compound; symmetry; system; measured; method; result
Na2SrGeS4; R3c; on the r2SCAN structure; optical gap 3.8 eV (at an unstated temperature, from the absorption edge); CAM-B3LYP; theoretical band gap E_g 6.64 eV
K4Si23; Pm-3n; -; -; HSE06; formation enthalpy 0.01 eV per atom
1T-NiTe2; -; -; -; r2SCAN+D3; local spin moment on Ni 0.00 μB
hauerite (MnS2); Pa-3; -; -; LDA; "second-order elastic constant C33 403 GPa; second-order elastic constant C44 78.4 GPa; second-order elastic constant C66 78.4 GPa"